DFT results

AlTaZrC in P6_3mc was studied in DFT (r2SCAN) (remark: metallic, and in good metals electrons carry most of the heat), where its carrier thermal conductivity at 300 K according to the Wiedemann–Franz law equals 40 W/(m K), its ratio of bulk modulus to shear modulus equals 1.41, its longitudinal wave velocity equals 6.29 km/s, its S-wave velocity V_S equals 3.80 km/s, its average sound speed v_avg equals 4.20 km/s, its T_Debye equals 500 K and its theoretical minimum κ_L equals 1.2 W/(m K).
Within DFT (r2SCAN), Ca2Cu2Ga in Immm (remark: metallic, and in good metals electrons carry most of the heat) is found to have a carrier thermal conductivity at 300 K according to the Wiedemann–Franz law of 38 W/(m K), a ratio of bulk modulus to shear modulus of 1.92, a longitudinal wave velocity of 4.56 km/s, a S-wave velocity V_S of 2.53 km/s, an average sound speed v_avg of 2.82 km/s, a T_Debye of 306 K and a theoretical minimum κ_L of 0.71 W/(m K).
IrMoVTi in F-43m was studied in DFT (r2SCAN) (remark: metallic, and in good metals electrons carry most of the heat), where its carrier thermal conductivity at 300 K according to the Wiedemann–Franz law equals 39 W/(m K), its ratio of bulk modulus to shear modulus equals 2.06, its longitudinal wave velocity equals 6.06 km/s, its S-wave velocity V_S equals 3.29 km/s, its average sound speed v_avg equals 3.67 km/s, its T_Debye equals 449 K and its theoretical minimum κ_L equals 1.2 W/(m K).
In3ZnSr2 in Cm was studied in DFT (r2SCAN) (remark: metallic, and in good metals electrons carry most of the heat), where its carrier thermal conductivity at 300 K according to the Wiedemann–Franz law equals 22 W/(m K), its ratio of bulk modulus to shear modulus equals 1.42, its longitudinal wave velocity equals 3.71 km/s, its S-wave velocity V_S equals 2.24 km/s, its average sound speed v_avg equals 2.47 km/s, its T_Debye equals 242 K and its theoretical minimum κ_L equals 0.49 W/(m K).
Within DFT (r2SCAN), SnHfSc in P4/nmm (remark: metallic, and in good metals electrons carry most of the heat) is found to have a carrier thermal conductivity at 300 K according to the Wiedemann–Franz law of 19 W/(m K), a ratio of bulk modulus to shear modulus of 2.24, a longitudinal wave velocity of 4.15 km/s, a S-wave velocity V_S of 2.20 km/s, an average sound speed v_avg of 2.46 km/s, a T_Debye of 256 K and a theoretical minimum κ_L of 0.58 W/(m K).
In experiments on GaTi3 (P63/mmc), the Debye temperature is 430 K (polycrystal, calorimetric, specific heat). Within DFT (r2SCAN), D019 GaTi3 in P6_3/mmc (remark: metallic, and in good metals electrons carry most of the heat) is found to have a carrier thermal conductivity at 300 K according to the Wiedemann–Franz law of 14 W/(m K), a ratio of bulk modulus to shear modulus of 2.11, a longitudinal wave velocity of 6.11 km/s, a S-wave velocity V_S of 3.29 km/s, an average sound speed v_avg of 3.68 km/s, a T_Debye of 433 K and a theoretical minimum κ_L of 1.1 W/(m K).
Measurements on SnAs (Fm-3m) find a Debye temperature of 204 K (single crystal, calorimetric, T^3 term of low-temperature specific heat). NaCl-type SnAs was studied in DFT (r2SCAN) (remark: metallic, and in good metals electrons carry most of the heat), where its carrier thermal conductivity at 300 K according to the Wiedemann–Franz law equals 78 W/(m K), its ratio of bulk modulus to shear modulus equals 1.69, its longitudinal wave velocity equals 4.37 km/s, its S-wave velocity V_S equals 2.51 km/s, its average sound speed v_avg equals 2.79 km/s, its T_Debye equals 289 K and its theoretical minimum κ_L equals 0.63 W/(m K).
Within DFT (r2SCAN), YPtP in P-6m2 (remark: metallic, and in good metals electrons carry most of the heat) is found to have a carrier thermal conductivity at 300 K according to the Wiedemann–Franz law of 26 W/(m K), a ratio of bulk modulus to shear modulus of 2.56, a longitudinal wave velocity of 4.77 km/s, a S-wave velocity V_S of 2.42 km/s, an average sound speed v_avg of 2.71 km/s, a T_Debye of 302 K and a theoretical minimum κ_L of 0.75 W/(m K).
AlGa2Pd2 in P-3m1 was studied in DFT (r2SCAN) (remark: metallic, and in good metals electrons carry most of the heat), where its carrier thermal conductivity at 300 K according to the Wiedemann–Franz law equals 80 W/(m K), its ratio of bulk modulus to shear modulus equals 2.55, its longitudinal wave velocity equals 5.07 km/s, its S-wave velocity V_S equals 2.57 km/s, its average sound speed v_avg equals 2.88 km/s, its T_Debye equals 341 K and its theoretical minimum κ_L equals 0.89 W/(m K).
Within DFT (r2SCAN), Mg2PdAg in Fm-3m (remark: metallic, and in good metals electrons carry most of the heat) is found to have a carrier thermal conductivity at 300 K according to the Wiedemann–Franz law of 180 W/(m K), a ratio of bulk modulus to shear modulus of 2.61, a longitudinal wave velocity of 4.49 km/s, a S-wave velocity V_S of 2.26 km/s, an average sound speed v_avg of 2.54 km/s, a T_Debye of 295 K and a theoretical minimum κ_L of 0.76 W/(m K).
Ir2MoTi3 in Cmmm was studied in DFT (r2SCAN) (remark: metallic, and in good metals electrons carry most of the heat), where its carrier thermal conductivity at 300 K according to the Wiedemann–Franz law equals 39 W/(m K), its ratio of bulk modulus to shear modulus equals 2.14, its longitudinal wave velocity equals 5.66 km/s, its S-wave velocity V_S equals 3.04 km/s, its average sound speed v_avg equals 3.39 km/s, its T_Debye equals 410 K and its theoretical minimum κ_L equals 1.1 W/(m K).
Zn2YCa in Fm-3m was studied in DFT (r2SCAN) (remark: metallic, and in good metals electrons carry most of the heat), where its carrier thermal conductivity at 300 K according to the Wiedemann–Franz law equals 29 W/(m K), its ratio of bulk modulus to shear modulus equals 1.50, its longitudinal wave velocity equals 4.57 km/s, its S-wave velocity V_S equals 2.71 km/s, its average sound speed v_avg equals 3.00 km/s, its T_Debye equals 314 K and its theoretical minimum κ_L equals 0.68 W/(m K).
Within r2SCAN+rVV10, Sc3BiTe2 in Immm (remark: metallic, and in good metals electrons carry most of the heat) is found to have an electronic thermal conductivity at 300 K from the Wiedemann–Franz law (r2SCAN) of 18 W/(m K), a ratio of bulk modulus to shear modulus of 1.87, a longitudinal wave velocity of 4.25 km/s, a S-wave velocity V_S of 2.38 km/s, an average sound speed v_avg of 2.64 km/s, a T_Debye of 267 K and a theoretical minimum κ_L of 0.58 W/(m K).
ZnPtSc in Cmcm was studied in DFT (r2SCAN) (remark: metallic, and in good metals electrons carry most of the heat), where its carrier thermal conductivity at 300 K according to the Wiedemann–Franz law equals 51 W/(m K), its ratio of bulk modulus to shear modulus equals 2.50, its longitudinal wave velocity equals 4.55 km/s, its S-wave velocity V_S equals 2.32 km/s, its average sound speed v_avg equals 2.60 km/s, its T_Debye equals 301 K and its theoretical minimum κ_L equals 0.77 W/(m K).
Zn2Rh3Hf in P-3m1 was studied in DFT (r2SCAN) (remark: metallic, and in good metals electrons carry most of the heat), where its carrier thermal conductivity at 300 K according to the Wiedemann–Franz law equals 71 W/(m K), its ratio of bulk modulus to shear modulus equals 2.50, its longitudinal wave velocity equals 5.06 km/s, its S-wave velocity V_S equals 2.58 km/s, its average sound speed v_avg equals 2.90 km/s, its T_Debye equals 354 K and its theoretical minimum κ_L equals 0.96 W/(m K).
Al2Ni4ZrHf in P-6m2 was studied in DFT (r2SCAN) (remark: metallic, and in good metals electrons carry most of the heat), where its carrier thermal conductivity at 300 K according to the Wiedemann–Franz law equals 33 W/(m K), its ratio of bulk modulus to shear modulus equals 2.37, its longitudinal wave velocity equals 5.64 km/s, its S-wave velocity V_S equals 2.93 km/s, its average sound speed v_avg equals 3.28 km/s, its T_Debye equals 402 K and its theoretical minimum κ_L equals 1.1 W/(m K).
Within DFT (r2SCAN), Zr2Fe3Ge in P63/mmc (remark: metallic, and in good metals electrons carry most of the heat) is found to have a κ_e at 300 K (Wiedemann–Franz, PBEsol) of 22 W/(m K), a ratio of bulk modulus to shear modulus of 1.50, a longitudinal wave velocity of 5.75 km/s, a S-wave velocity V_S of 3.41 km/s, an average sound speed v_avg of 3.78 km/s, a T_Debye of 455 K and a theoretical minimum κ_L of 1.1 W/(m K).
Within DFT (r2SCAN), ZnCa in Cmcm (remark: metallic, and in good metals electrons carry most of the heat) is found to have a carrier thermal conductivity at 300 K according to the Wiedemann–Franz law of 41 W/(m K), a ratio of bulk modulus to shear modulus of 2.37, a longitudinal wave velocity of 4.03 km/s, a S-wave velocity V_S of 2.09 km/s, an average sound speed v_avg of 2.34 km/s, a T_Debye of 235 K and a theoretical minimum κ_L of 0.52 W/(m K).
Within DFT (r2SCAN), VCuAl2 in P4/mmm (remark: metallic, and in good metals electrons carry most of the heat) is found to have a carrier thermal conductivity at 300 K according to the Wiedemann–Franz law of 79 W/(m K), a ratio of bulk modulus to shear modulus of 1.75, a longitudinal wave velocity of 6.53 km/s, a S-wave velocity V_S of 3.72 km/s, an average sound speed v_avg of 4.13 km/s, a T_Debye of 515 K and a theoretical minimum κ_L of 1.4 W/(m K).
Within r2SCAN+rVV10, Bi2AsTe in R-3m (remark: metallic, and in good metals electrons carry most of the heat) is found to have a Wiedemann-Franz electronic thermal conductivity κ_el at 300 K in PBEsol with spin-orbit coupling of 26 W/(m K), a ratio of bulk modulus to shear modulus of 4.33, a longitudinal wave velocity of 3.05 km/s, a S-wave velocity V_S of 1.28 km/s, an average sound speed v_avg of 1.45 km/s, a T_Debye of 139 K and a theoretical minimum κ_L of 0.33 W/(m K).
MoSi2-type PdZr2 was studied in DFT (r2SCAN) (remark: metallic, and in good metals electrons carry most of the heat), where its carrier thermal conductivity at 300 K according to the Wiedemann–Franz law equals 35 W/(m K), its ratio of bulk modulus to shear modulus equals 2.59, its longitudinal wave velocity equals 4.96 km/s, its S-wave velocity V_S equals 2.51 km/s, its average sound speed v_avg equals 2.81 km/s, its T_Debye equals 308 K and its theoretical minimum κ_L equals 0.75 W/(m K).
AlZn3Ca2 in Cm was studied in DFT (r2SCAN) (remark: metallic, and in good metals electrons carry most of the heat), where its carrier thermal conductivity at 300 K according to the Wiedemann–Franz law equals 33 W/(m K), its ratio of bulk modulus to shear modulus equals 1.54, its longitudinal wave velocity equals 4.91 km/s, its S-wave velocity V_S equals 2.89 km/s, its average sound speed v_avg equals 3.21 km/s, its T_Debye equals 345 K and its theoretical minimum κ_L equals 0.78 W/(m K).
Within DFT (r2SCAN), AlB2-type HoB2 (remark: metallic, and in good metals electrons carry most of the heat) is found to have a carrier thermal conductivity at 300 K according to the Wiedemann–Franz law of 52 W/(m K), a ratio of bulk modulus to shear modulus of 1.06, a longitudinal wave velocity of 6.73 km/s, a S-wave velocity V_S of 4.35 km/s, an average sound speed v_avg of 4.78 km/s, a T_Debye of 623 K and a theoretical minimum κ_L of 1.7 W/(m K).
Nb2GeSiSb2 in P-4m2 was studied in DFT (r2SCAN) (remark: metallic, and in good metals electrons carry most of the heat), where its carrier thermal conductivity at 300 K according to the Wiedemann–Franz law equals 31 W/(m K), its ratio of bulk modulus to shear modulus equals 1.38, its longitudinal wave velocity equals 5.86 km/s, its S-wave velocity V_S equals 3.56 km/s, its average sound speed v_avg equals 3.93 km/s, its T_Debye equals 441 K and its theoretical minimum κ_L equals 1.0 W/(m K).